PBE+D3(BJ) run on AlB₄P₅ [Cm, No. 8] finished: calculated smallest direct gap = 0.627 eV
PBE run on SiSn [P63mc], +2% uniaxial strain along [1-100], other dimensions held finished: lowest optical phonon at the zone centre (negative if imaginary) = 50.26 cm⁻¹
PBE0 run on copper iodide (CuI) [P4/nmm, No. 129], under uniaxial strain of +1% in the [110] direction finished: calculated smallest direct gap = 3.460 eV; vs measured: unstrained CuI (F-43m): band gap 3.0 eV (approximate)
PBE run on Ni9Ga3C [P4/mmm], -1.5% biaxial strain in the (001) plane finished: lattice constant a = 3.667 Å, lattice constant c = 10.81 Å, density = 8.559 g/cm³, mean distance to the nearest neighbour = 2.244 Å, shortest distance from Ni to its first shell of neighbours = 1.833 Å, longest distance from Ni to its first shell of neighbours = 2.593 Å
rSCAN run on HfTi₂VSe₈ [P2, No. 3] finished: net magnetic moment = 0.09 μB/atom
WC run on MnFeCo₂ [P4mm, No. 99], under uniaxial strain of -0.5% in the [100] direction (remark: doubtful) finished: volume = 10.4 Å³/atom
HSE06@PBE run on MgSnZn₂O₄ [Pm, No. 6] finished: calculated smallest direct gap = 2.370 eV
HSE06 run on 2H-indium(III) arsenide finished: calculated smallest direct gap = 0.246 eV; vs measured: InAs (wurtzite, P63mc): band gap 0.48 eV (nanostructure, 10 K, polarized photocurrent spectroscopy)
PBEsol run on Fe₆GeSi [P4/mmm, No. 123] finished: net magnetic moment = 1.54 μB/atom
PBEsol run on MnNi₂Sb [P4/mmm, No. 123], P4/mmm chemical order, 33% hetero-pairs (remark: doubtful: it includes the strain energy of another functional's geometry) finished: energy relative to the Fm-3m order = 112.5 meV/atom
PBEsol run on TiSi₃O₈ [R-3m, No. 166], R-3m chemical order, 50% hetero-pairs finished: energy relative to the R3m order with 50% unlike pairs = 0.256 meV/atom
SevenNet-0 (machine-learned potential) run on magnesium antimonide (Mg₃Sb₂) [Pn-3m, No. 224] finished: formation energy = -0.28 eV/atom; vs measured: Mg3Sb2 (P-3m1): formation enthalpy -68.1 kcal/mol